Simulation summary

At the SevenNet-0 (machine-learned potential) level, BeTe$_4$Zn$_3$ (P3m1) shows a volume of 27.8 Å³/atom.
At the HSEsol level, Pd$_3$RhZn$_4$ (P4/mmm) shows a volume of 13.4 Å³/atom.
At the rVV10 level, Cl$_3$NaSn (Cmc2$_1$) shows a volume of 27.8 Å³/atom.
Measurements on unstrained Bi2O3 (P21/c) find a volume of 16.47 Å³/atom (diffraction). At the r²SCAN level, bismite (Bi$_2$O$_3$) (+0.8% biaxial strain in the (001) plane) shows a volume of 16.9 Å³/atom.